Simulation summary

Task: estimate the DFT-r2SCAN result for Ga₃AlP₄ (gallium aluminum phosphide) in P4̄m2 (at the lattice parameters of Ga₃AlAs₄).
Answer: computed band gap 1.64 eV

Task: estimate the PBE0 result for delafossite silver chromite in R3̄m.
Answer: largest on-site spin moment 2.895 μ_B

Task: estimate the CHGNet 0.3.0 (machine-learned potential) result for Hg₂SSe in P4̄m2.
Answer: Hill shear modulus 5.90 GPa, isotropic Young's modulus in the Voigt–Reuss–Hill (VRH) scheme 16.96 GPa, stiffness matrix element C11 52.85 GPa, stiffness matrix element C12 38.01 GPa, stiffness matrix element C13 42.51 GPa and stiffness matrix element C33 48.80 GPa

Experimentally, unstrained CdCO3 (R-3c) has a = 4.92, c = 16.296 Å (X-ray powder diffraction). Experimentally, unstrained CdCO3 (otavite, calcite type, R-3c) has a density of 4.96 g/cm³ (specific gravity).
Task: estimate the DFT-r2SCAN result for otavite (CdCO3) in R-3c (-1.5% biaxial strain in the (10-10) plane).
Answer: unit cell dimension c 16.04 Å, ρ 5.018 g cm⁻³, mean nearest-neighbor separation 1.488 Å, shortest Cd–neighbor distance in the first coordination shell 2.282 Å, distance from cadmium to the furthest atom in its first coordination sphere 2.308 Å and out-of-plane strain ε⊥ for the (101̄0) orientation 1.543 %

Task: estimate the rVV10 result for VSTe in P3m1.
Answer: net spin moment 0.34 Bohr magnetons per atom

Task: estimate the PET-MAD-S 1.6 (machine-learned potential) result for orthorhombic ruthenium diboride (under uniaxial strain of -2.4% in the [100] direction).
Answer: frequency of the lowest Γ-point optical mode (negative values denote imaginary frequencies) 137.6 cm-1

Task: estimate the DFT (LDA) result for AlSi₂TaO₈ in I4̄m2 (at the lattice parameters of ScSi₂TaO₈).
Answer: frequency of the lowest Γ-point optical mode (negative values denote imaginary frequencies) -43.26 cm-1, average ε∞ 4.157, mean long-wavelength refractive index 2.039 and refractive index difference ne − no 0.082

Q: What does PET-OMat-S (machine-learned potential) give for hexagonal cadmium telluride (+2% (0001) biaxial strain)?
A: The frequency of the lowest Γ-point optical mode (negative values denote imaginary frequencies) is 28.83 cm-1.